We ran PET-MAD-S 1.6+D3(BJ) (machine-learned potential) on TiNF in F-43m and found that its min. optical phonon freq. at Γ (imag. as negative) is 82.19 cm^-1. We ran DFT (PBE) on SnGe in P2 and found that its density of states N(E) averaged over approximately E_F ± 0.2 eV is 0.449 states/eV per atom. When BaMn₂Bi₂ in I4/mmm ((100) plane strained biaxially by +1.2%) is calculated with DFT-LDA, the total magnetic moment per atom is 0.00 μB/atom. When InGa₄As₂Sb₃ in I4̄m2 is calculated with DFT (PBEsol), the bulk modulus B_0 is 55 GPa. We ran DFT (PBEsol) on HgInGaTe₄ in Aem2 (remark: doubtful: the gap is so narrow that the bands may be inverted) and found that its CBM effective mass is 0.06 m_0. When a 2D sheet of BiInSe₃ (in-plane uniaxial ε = +2.4%, ⊥ shortest lattice translation) is calculated with HSE06@PBE, the theoretical E_gap is 1.22 eV. When PbAl2ZrO6 in I-42m is calculated with SevenNet-l3i5 (machine-learned potential) (remark: without LO-TO splitting), the highest-frequency Γ mode without LO–TO splitting is 705 cm^-1. We ran WC on RuCu₉Al₂ in P3̄m1 (remark: doubtful: it includes the strain energy of another functional's geometry) and found that its formation energy per atom is -0.01 eV atom⁻¹. When B₂NP in P6̄m2 is calculated with PET-MAD-S 1.6+D3(BJ) (machine-learned potential), the min. optical phonon freq. at Γ (imag. as negative) is -69.36 cm^-1. We ran PBE+U on Fe₇PbO₁₂ in C2/m and found that its lattice parameter a is 10.76 Å, its b lattice parameter is 7.533 Å, its lattice constant c is 7.525 Å and its conventional-cell β is 134.3 °. When iron sulfarsenide in P2₁/c is calculated with DFT (PBEsol), the volume is 14.0 A^3/atom. In the lab, it shows a volume of 14.62 Å³/atom (diffraction). We ran DFT-LDA on γ-CuBr in F-43m and found that its volume is 20.9 A^3/atom. As measured, it has a volume of 23.03 Å³/atom (diffraction). When a 2D sheet of YLuCl₆ (+1.5% in-plane biaxial strain) is calculated with DFT (PBEsol), the avg. NN distance r_NN is 2.589 Å, the z_max − z_min of the atomic positions is 2.940 Å, the shortest center-to-vertex distance in the Cl coordination polyhedron is 2.583 Å and the maximum distance from Cl to its first-shell neighbors is 2.635 Å. We ran DFT (PBE) on kieserite-type MgH₂SeO₅ (uniaxial strain ε = +1.5% along [010]) and found that its maximum distance from Se to its first-shell neighbors is 1.685 Å and its ⟨ε_⊥⟩ is -0.448 %. We ran PET-OMat-S (machine-learned potential) on Sc₄IrPtGa₂ in R3̄m and found that its volume is 18.2 A^3/atom. We ran LDA (VWN) on PtNiCu₂ in C2/m and found that its density of states N(E) averaged over approximately E_F ± 0.2 eV is 0.605 states/eV per atom and its average electron speed at the Fermi level is 4.604 10⁵ m/s.